Computed values

At the r2SCAN+rVV10 level, Cs2AgAl3F12 (R-3m) shows an E_f of -3.5 eV/atom.

At the r2SCAN level, BiAsO4 (P21/c) shows a ρ of 7.14 g/cm³, a decomposition energy ΔEd (compound minus competing phases) of -135 meV per atom and an atomisation energy per atom of 4.18 eV/atom. When BiAsO4 (P21/c) is measured, the density is 7.14 g/cm³ (monoclinic, 298 K).

According to r2SCAN, AlZr₄N₂ (Cmcm) has a ρ of 6.29 g/cm³, a decomposition energy ΔEd (compound minus competing phases) of 52 meV per atom, an atomisation energy per atom of 6.41 eV/atom and an electronic density of states at the Fermi level N(EF) of 0.37 per eV per atom.

According to HSE06, NaGaO2 (Pna21) has a calculated energy band gap of 4.7 eV.

According to r2SCAN, malayaite (SnCaSiO₅) has a volume per atom of 12 Å³/atom. Measurements on it find a volume of 12.13 Å³/atom (300 K, diffraction).

At the r2SCAN level, the (001) facet of CsTaP₂O₈ (C2/m) shows an IP of 5.8 eV.

According to r2SCAN+rVV10, the (001) facet of MoZrN (P4/nmm) has a specific surface energy of 1.8 J/m2.

At the r2SCAN level, the (130) facet of LaSr₅O₆ (C2/m) shows a specific surface energy of 0.6 J/m2.

At the r2SCAN level, the (10-1) facet of InAg₃Ba₄ (Pm) shows an Ead (intact NH₃, r2SCAN) of -0.65 eV.

According to a hydrogen-like model (on r2SCAN's band mass), Cl_O in pyrochlore cadmium pyrotantalate (remark: a hydrogen-like estimate) has a depth of the defect donor level from the conduction band edge (HSE06 hybrid functional) of 0.00 eV and a distance of the deepest charge transition level from the closer band edge, calculated with HSE06 of 0.00 eV.

At the r2SCAN level, LaMgNi2Ge2 (P-3m1) shows a G-modulus of 55 GPa and a Young modulus of 139 GPa.

According to r2SCAN, AlMgSi (Pnma) has a bulk elastic modulus of 74 GPa.